DFT results

When GeO2 (phase not stated) is measured, the density is 4.228 g/cm³ (298 K). When GeO2 (rutile, P42/mnm) is measured, the optical gap is 5.35 eV (direct-allowed transition) and the band gap is 4.68 eV (10 K, optical absorption).
Q: What does hybrid DFT (HSE06) give for GeO2 in I-43m?
A: The calculated least direct gap is 5.87 eV, the calculated band gap with spin-orbit coupling is 5.83 eV, the density is 2.81 g/cm³ and the energy above competing phases is 26 meV/atom.